GaIn4La6Zn [I4/mmm, No. 139] / BEEF-vdW / volume: 30 Å³/atom
Si2CN4 [Aea2], +1.2% uniaxial strain along [100] / GFN1-xTB (tight binding) / calculated band gap: 3.8 eV
Se3Sn2Te [P-6m2, No. 187] / rVV10 (remark: doubtful) / density of states within about 0.4 eV of the Fermi level: 0.520 states/eV per atom
AlB2GaInN5 [Cm, No. 8], (001)-plane biaxial strain: -2.4% / r2SCAN+D3(BJ) / mean electronic relative permittivity: 5.460 / long-wavelength refractive index (mean over directions): 2.337
half-Heusler FeTeTi / PET-OMAD-S (machine-learned potential) / shear modulus (Hill average): 57.91 GPa / Young's modulus (Hill average): 158.4 GPa / elastic constant C11: 298.6 GPa / elastic constant C12: 149.0 GPa / elastic constant C44: 48.77 GPa / Poisson's ratio (Hill average): 0.367
AgH6LiNaRh [P3m1, No. 156] / HSE12s (remark: doubtful: it includes the strain energy of another functional's geometry) / energy of mixing from Na2LiRhH6 and Ag2LiRhH6 in the P-3m1 structure: 6.441 meV/atom
In2Li2Se3Te [C2, No. 5] / PBEsol / static dielectric constant: 9
Ba2LaRuO6 [R-3] / mTASK (remark: not the ground state) / magnetic moment: 0.3 μB/atom
GeSi3Sn6 [R3m, No. 160] / HSE06 / formation energy: 0.1 eV/atom
lithium metastannate (Li2SnO3) [Cmmm, No. 65] / PBEsol / volume: 10 Å³/atom
Mo3W5 [P-4m2, No. 115] / mBEEF / volume: 16 Å³/atom
LaPt2ScZn [I-4m2, No. 119], with the lattice vectors of SrScPt2Zn / PBEsol / resistivity times mean free path, ρλ (along c): 16.76 10⁻¹⁶ Ω m²
S6SeSn4Te [P1, No. 1] / optB88-vdW (remark: doubtful: it includes the strain energy of another functional's geometry) / energy of mixing from Sn2S3Se and Sn2S3Te in the P-1 structure: 9.838 meV/atom
O9Si4Sn [C2, No. 5] / r2SCAN / density: 3.987 g/cm³ / mean distance to the nearest neighbour: 1.675 Å / lattice constant a: 7.080 Å / lattice constant b: 11.11 Å / lattice constant c: 4.349 Å / β of the conventional cell: 114.1 °
Ca2In4O3S5 [Cm, No. 8] / PBEsol (remark: doubtful) / static dielectric constant: 15
molybdenum monophosphide (MoP) [Pnma, No. 62] / PET-OMAD-S (machine-learned potential) / elastic Debye temperature: 544.6 K [expt.: MoP (hexagonal WC-type, P-6m2): Debye temperature 573 K (single crystal, calorimetric, specific heat)]
sulfuric anhydride (SO3) [P21/c, No. 14], sheared by +4.5% between the [001] and [010] axes / optB88-vdW / calculated band gap: 4.7 eV
CHf4N3 [Pm-3m, No. 221] / HSE06 / formation energy: -1.6 eV/atom
ScInN2 [Amm2] / PBEsol / formation energy: -0.9 eV/atom
β-selenium(IV) oxide [Pmc21, No. 26], biaxially strained by +1.6% in the (001) plane, cell otherwise fixed / rVV10 / energy relative to the unstrained cell: 2.058 meV/atom / mean in-plane stress, positive in tension: 1.344 GPa
K2SnGeBr6 [R3] / r2SCAN (remark: doubtful: this method may have relaxed the cell to another structure than the given one) / calculated smallest direct gap: 2.639 eV
Ba4FIN2 [R-3m, No. 166] / r2SCAN+SOC / electron effective mass: 0.63 m_e
CdCrF6In [P312, No. 149] / r2SCAN (remark: doubtful: two programs disagree under PBEsol) / hole mass (harmonic mean over directions): 1.940 m_e / largest spin moment on one atom: 2.561 μB
YNi3Mn2 [P6/mmm] / PBEsol / density of states within about 0.2 eV of the Fermi level: 0.848 states/eV per atom / spin polarisation near the Fermi level: -12.82 % / shear modulus (Hill average): 74.71 GPa / Young's modulus (Hill average): 186.6 GPa / elastic constant C11: 210.6 GPa / elastic constant C12: 56.68 GPa
Au3BiSb2Sn6 [C2/m, No. 12] / PBEsol / lowest optical phonon at the zone centre (negative if imaginary): 33.00 cm⁻¹
tantalum(V) oxide (Ta2O5) [Pmmn, No. 59], (100)-plane biaxial strain: +1.6% / r2SCAN / highest zone-centre vibration of the computed cell: 969.7 cm⁻¹ / energy relative to the unstrained cell: 7.813 meV/atom / mean in-plane stress, positive in tension: 5.425 GPa
KCu2NbS4 [Ama2] / SevenNet-0 (machine-learned potential) / volume: 24 Å³/atom
LiCaBr3 [R3c] / PBEsol / volume: 27 Å³/atom
Bi2MgO6 [P42/mnm, No. 136] / PBEsol (remark: without LO-TO splitting) / highest zone-center phonon: 643 cm-1
GaInS2 [Pmn21, No. 31], -1.6% axial strain in the [010] direction / PBEsol (remark: doubtful: it relaxed to a cell whose proportions differ from the given one's by over 8%) / volume: 21 Å³/atom
CaO6SiTe [P-6c2, No. 188], +3% axial strain in the [0001] direction / HLE16 / calculated smallest direct gap: 3.913 eV
CaCuMg [I4mm, No. 107] / HSE06 / calculated band gap: 0.0 eV